Calculated properties

With r2SCAN, we obtain for KAg2F2 [R-3m] a calculated band-gap energy of 0.00 eV.
With PBE, we obtain for NiDy₂B₆ [P4/mbm, No. 127] a mean atomic volume of 10.7 A^3/atom.
Calculations on CuLi₃O₃ [P4₂/mnm, No. 136] with r2SCAN yield a mean atomic volume of 9.5 A^3/atom.
With DD-r2SCANH, we obtain for LiSiBO4 [P3121] a bandgap difference (lowest direct − fundamental, DD-r2SCANH) of 0.03 eV.
With r2SCAN, we obtain for Ru2WSi [Fm-3m] (no spin) a formation energy of -0.01 eV atom⁻¹.
With r2SCAN+rVV10, we obtain for CoCs₃O₃F [P2₁/m, No. 11] a crystallographic density Dx of 4.67 g/cc, an energy above the convex hull of competing phases of 35 meV/atom and a cohesive energy Ec of 3.93 eV atom⁻¹.
Calculations on α-thorium disilicide with r2SCAN yield a calculated band-gap energy of 0.00 eV. Measurements on it find a band gap of 0 eV (a metal, no gap).
With r2SCAN, we obtain for K2Al5Sb3O16 [P1] a formation energy of -2.48 eV atom⁻¹.